{"formula": "Nb4SiCN2", "sg": "Pmm2", "xc": "PBEsol", "mean atomic volume [A^3/atom]": 12}
{"formula": "NaKSe", "sg": "R-3m", "xc": "LDA", "mean atomic volume [A^3/atom]": 31, "observed": "NaKSe (Pnma): volume 28.00 Å³/atom (diffraction)"}
{"formula": "Cr3Si-type Nb3Sb", "case": "at 8 GPa", "xc": "PBEsol", "mean atomic volume [A^3/atom]": 17, "observed": "Nb3Sb (Pm-3n) at ambient pressure: volume 18.24 Å³/atom (diffraction)"}
{"formula": "Ti2ZnN MAX phase", "xc": "CHGNet 0.3.0 (machine-learned potential)", "mean atomic volume [A^3/atom]": 13}
{"formula": "BaSrHgSb2", "sg": "Cmc21", "xc": "PBEsol", "mean atomic volume [A^3/atom]": 34}
{"formula": "Zr2Ta3Al", "sg": "Cmmm", "xc": "PET-MAD-S 1.6 (machine-learned potential)", "mean atomic volume [A^3/atom]": 19}
{"formula": "boron monoselenide", "sg": "R-3m", "case": "at 1.5 GPa", "xc": "rev-vdW-DF2", "mean atomic volume [A^3/atom]": 16}
{"formula": "Sc2PBi", "sg": "P63/mmc", "case": "at 0.5 GPa", "xc": "PBEsol", "mean atomic volume [A^3/atom]": 22}
{"formula": "Mo2Ru3Ag2Rh", "sg": "Amm2", "xc": "HSE03+SOC", "mean atomic volume [A^3/atom]": 15}
{"formula": "Pt2CuB", "sg": "P-3m1", "xc": "PBEsol", "mean atomic volume [A^3/atom]": 13}
{"formula": "Rb2SiGeH6", "sg": "Pm", "xc": "PBEsol", "mean atomic volume [A^3/atom]": 17}
{"formula": "VCrIr3Mn3", "sg": "P-6m2", "xc": "r²SCAN", "mean atomic volume [A^3/atom]": 12}
{"formula": "AgAl3", "sg": "P21/m", "xc": "r²SCAN", "mean atomic volume [A^3/atom]": 16}
{"formula": "Mg5ZnO6", "sg": "P-6m2", "case": "at 4 GPa", "xc": "r²SCAN", "mean atomic volume [A^3/atom]": 11}
{"formula": "LaAlO3", "sg": "P63/mmc", "xc": "r2SCAN+D3(BJ)", "mean atomic volume [A^3/atom]": 13, "observed": "LaAlO3 (Pm-3m): volume 11.11 Å³/atom (diffraction)"}
{"formula": "Ti2Mo2S5Te3", "sg": "P3m1", "case": "+2.25% uniaxial strain along [1-100]", "xc": "r2SCAN+D3(BJ)", "mean atomic volume [A^3/atom]": 21}
{"formula": "InAl2NAs2", "sg": "P3m1", "case": "-3% biaxial strain in the (0001) plane", "xc": "vdW-DF3-opt2", "mean atomic volume [A^3/atom]": 20}
{"formula": "In6As5N", "sg": "P31m", "xc": "PBEsol", "mean atomic volume [A^3/atom]": 26}
{"formula": "NbMoAl6", "sg": "P4/mmm", "xc": "MACE-MPA-0 (machine-learned potential)", "mean atomic volume [A^3/atom]": 15}
{"formula": "In3Zn2Sn", "sg": "P4/mmm", "xc": "PET-MAD-S 1.6 (machine-learned potential)", "mean atomic volume [A^3/atom]": 22}
{"formula": "CaMg3H4N4", "sg": "P2", "xc": "r2SCAN+rVV10", "mean atomic volume [A^3/atom]": 10}
{"formula": "CrAu4", "sg": "C2/m", "case": "+4.5% biaxial strain in the (001) plane", "xc": "r²SCAN", "mean atomic volume [A^3/atom]": 18}
{"formula": "ScIn2Ga2N5", "sg": "R3m", "xc": "r2SCAN+D3(BJ)", "mean atomic volume [A^3/atom]": 14}
{"formula": "Na2TiF6", "sg": "P-31m", "xc": "r²SCAN", "mean atomic volume [A^3/atom]": 13, "observed": "Na2TiF6 (P-3m1): volume 13.93 Å³/atom (diffraction)"}
{"formula": "AlBNP", "sg": "Pmc21", "xc": "vdW-DF2", "mean atomic volume [A^3/atom]": 12}
{"formula": "KInSTe", "sg": "Cc", "xc": "r2SCAN+SOC", "mean atomic volume [A^3/atom]": 34}
{"formula": "AlGa", "sg": "P-6m2", "xc": "TPSS", "mean atomic volume [A^3/atom]": 17}
{"formula": "C15 TiCr2", "case": "+3% biaxial strain in the (001) plane", "xc": "HSEsol", "mean atomic volume [A^3/atom]": 13, "observed": "unstrained TiCr2 (P63/mmc): volume 14.05 Å³/atom (diffraction)"}
{"formula": "Y2NiP", "sg": "Amm2", "xc": "PBEsol", "mean atomic volume [A^3/atom]": 20}
{"formula": "PbZn3Se3Te", "sg": "P3m1", "xc": "PBEsol", "mean atomic volume [A^3/atom]": 27}
{"formula": "LaCuO2", "sg": "C2/m", "xc": "r²SCAN", "mean atomic volume [A^3/atom]": 18, "observed": "LaCuO2 (R-3m): volume 18.10 Å³/atom (diffraction)"}
{"formula": "Ca3AuN", "sg": "Pm-3m", "case": "+2.4% uniaxial strain along [001]", "xc": "PBEsol", "mean atomic volume [A^3/atom]": 22, "observed": "unstrained Ca3AuN (Pm-3m): volume 22.42 Å³/atom (diffraction)"}